Within B3LYP, orthorhombic Cs$_2$SO$_4$ is found to have an E$_{form}$ of -1.93 eV per atom. When it is measured, the formation enthalpy is -1419 kJ/mol (orthorhombic H1_6, 298 K). cubic BaTiO$_3$ was studied in HSE06, where its a equals 3.977 Å. In experiments on it, a = 3.98 Å (E2_1 (perovskite type), listed as cubic, diffraction). rutile SnO$_2$ was studied in BLYP, where its single-crystal elastic constant C33 equals 353 GPa, its single-crystal elastic constant C44 equals 80.4 GPa and its single-crystal elastic constant C66 equals 167 GPa. Experiment gives it a C33 of 449.6 GPa (single crystal), a C44 of 103.1 GPa (single crystal, 300 K) and a C66 of 207.4 GPa (cassiterite (rutile structure), 298 K). Within r²SCAN, chalcopyrite CuGaS$_2$ (remark: the highest polar mode's) is found to have a TO(Γ) frequency of 361 cm-1. Within G0W0@r2SCAN, LBO (LiB$_3$O$_5$) [Pna2$_1$] (r2SCAN-optimized structure) is found to have a computed E$_g$^dir of 10.01 eV. In experiments on it, the band gap is 7.78 eV (298 K, direct). Within PET-OMat (a learned potential that was trained on PBE), at its own relaxed structure and not DFT's, MoSi2-type Hf$_2$Cu [I4/mmm] is found to have a mean atomic volume of 18.7 Å³ per atom. Experimentally, it has a volume of 18.64 Å³/atom (diffraction). orthorhombic BaCoF$_4$ [Cmc2$_1$] was studied in r2SCANh, where its mean atomic volume equals 14.8 Å³ per atom. In the lab, it shows a volume of 15.11 Å³/atom (296 K, diffraction). cubic La$_3$S$_4$ [I$\bar{4}$3d] was studied in RPBE, where its E$_{form}$ equals -2.08 eV per atom. As measured, it has a formation enthalpy of -401 kcal/mol (298 K). Within PBE0, green phase BaTm$_2$CuO$_5$ (remark: of the electrons alone, at long wavelengths) is found to have a refractive index n of 2.04 and a birefringence δ of 0.0507. Within PBE, Ba2SmInTe5 [Cmc21] is found to have an a of 4.605 Å, a b-axis lattice constant of 20.657 Å and a c-axis length of 14.284 Å. Experimentally, it has a = 4.535, b = 20.151, c = 14.086 Å (153 K, diffraction, on the paper's own axes). Within vdW-DF-cx, rhombohedral Ni$_3$TeO$_6$ [R3] is found to have a total magnetic moment per atom of 0.20 μB per atom. Within LAK, M-type hexaferrite PbFe$_{12}$O$_{19}$ is found to have a mean atomic volume of 11.1 Å³ per atom. As measured, PbFe12O19 (P63/mmc) has a volume of 10.44 Å³/atom (diffraction). Within r²SCAN, tetragonal zircon BiVO4 [I41/amd] is found to have a mean atomic volume of 14.3 Å³ per atom. In experiments on BiVO4 (I41/amd), the volume is 14.63 Å³/atom (diffraction). Within revTPSS, skutterudite CoP$_3$ is found to have an a of 7.654 Å. In the lab, it shows a = 7.707 Å (skutterudite, 298 K). Within r2SCAN+D3, tetragonal BaMn$_2$As$_2$ [I4/mmm] is found to have an E$_{form}$ of -1.00 eV per atom. Bi12GeO20 [I23] was studied in RPBE, where its K$_0$ equals 38 GPa. In experiments on it, the bulk modulus is 63.3 GPa. cubic GaNb$_4$S$_8$ [F$\bar{4}$3m] was studied in PBE, where its mean atomic volume equals 19.6 Å³ per atom. In experiments on it, the volume is 19.14 Å³/atom (293 K, diffraction). hexagonal W$_5$B$_{21}$ [P6$_3$/m] was studied in vdW-DF2, where its a equals 9.044 Å and its c-axis length equals 6.508 Å. Within PBE, orthorhombic YFeO3 [Pnma] is found to have an E$_{form}$ of -2.42 eV per atom. Within BEEF-vdW, with its ensemble's spread, Cd3As2 [I41/acd] is found to have an E$_{form}$ of -0.09 eV per atom. In experiments on Cd3As2 (I41/acd), the formation enthalpy is -41.84 kJ/mol (tetragonal, 298 K). Within BLYP, NaLiHSiB3O8 [P21/c] is found to have a single-crystal elastic constant C33 of 119 GPa, a single-crystal elastic constant C44 of 28.9 GPa and a single-crystal elastic constant C66 of 26.0 GPa. Within DD-RSH-CAM with spin-orbit coupling, tetragonal Rb$_2$Cu$_2$TiS$_4$ [P4$_2$/mcm] (r2SCAN-optimized structure) is found to have a computed E$_g$^dir of 3.95 eV. monoclinic YCd$_4$O(BO$_3$)$_3$ [Cm] was studied in r2SCAN+rVV10, where its mean atomic volume equals 11.8 Å³ per atom. In experiments on YCd4O(BO3)3 (Cm), the volume is 11.94 Å³/atom (293 K, diffraction). Within MS2, rock-salt SrSe [Fm-3m] is found to have a TO(Γ) frequency of 139 cm-1. Experiment gives it a zone-centre TO phonon of 141 cm⁻¹. Within PBE+U, orthorhombic CoNb$_2$O$_6$ [Pbcn] is found to have a spin moment per Co atom of 2.58 Bohr magnetons. Within LAK, CrB-type ZrNi is found to have an E$_{form}$ of -0.37 eV per atom. Measurements on it find a formation enthalpy of -101 kJ/mol, or -0.5234 eV/atom (298 K, direct synthesis calorimetry). orthorhombic In$_4$Se$_3$ [Pnnm] was studied in vdW-DF-cx, where its mean atomic volume equals 27.2 Å³ per atom. Within r2SCAN+D4, Ti2InC [P63/mmc] is found to have a K$_0$ of 141 GPa. Measurements on Ti2InC (P63/mmc) find a bulk modulus of 148 GPa (211 MAX phase, hexagonal, powder, 300 K, high-pressure synchrotron XRD in DAC). Within r2SCAN+D4, with HSE06's ε∞, BaSm2CuO5 [Pnma] is found to have a static ε$_r$ of 18.6. Experimentally, BaSm2CuO5 (Pnma) has a static permittivity of 19.6 (ceramic, at 11.36 GHz). tetragonal Nd$_{10}$OSe$_{14}$ [I4$_1$/acd] was studied in PBE, where its E$_{form}$ equals -1.99 eV per atom. Within PBE0, monoclinic AlI$_3$ [P2$_1$/c] is found to have an a of 10.232 Å, a b-axis lattice constant of 6.772 Å, a c-axis length of 12.776 Å and a lattice angle β of 108.43 °. triclinic Tl$_4$Nb$_2$S$_{11}$ [P$\bar{1}$] was studied in rev-vdW-DF2, where its computed E$_g$^dir equals 1.18 eV.